{"compound": "Li3 P1 S4", "space_group": "No. 121", "system": "at p = 5 GPa", "method": "PBEsol", "lowest ω_opt(Γ) (< 0 if imaginary) [cm-1]": 75.10}
{"compound": "Hg1 S3 Zn2", "space_group": "No. 156", "system": "-1% (0001) biaxial strain", "method": "PBEsol", "me* [m_e]": 0.09}
{"compound": "Ag", "space_group": "Fm-3m", "method": "PBE", "V/N [Å^3/atom]": 18, "experiment": "volume = 17.05 Å³/atom (293 K, diffraction)"}
{"compound": "half-Heusler ScPdSb", "method": "PBEsol", "bulk modulus [GPa]": 111}
{"compound": "Cd1 Mg1 O4 Zn2", "space_group": "No. 8", "system": "under uniaxial strain of +1.5% in the [010] direction", "method": "PBEsol", "energy relative to the unstrained structure [meV per atom]": 0.812, "stress along the uniaxial loading direction (positive for tension) [GPa]": 1.409}
{"compound": "Al4P3As", "space_group": "R3m", "system": "+1.5% shear strain between [0001] and [11-20]", "method": "GFN1-xTB (tight binding)", "energy relative to the unstrained structure [meV per atom]": 0.460, "τ [GPa]": 0.460}
{"compound": "SbAsTa2O8", "space_group": "P1", "method": "PBEsol", "heat of formation [eV/atom]": -2.2}
{"compound": "C1 N3 Nb4", "space_group": "No. 164", "method": "MACE-MPA-0 (machine-learned potential)", "heat of formation [eV/atom]": -0.9}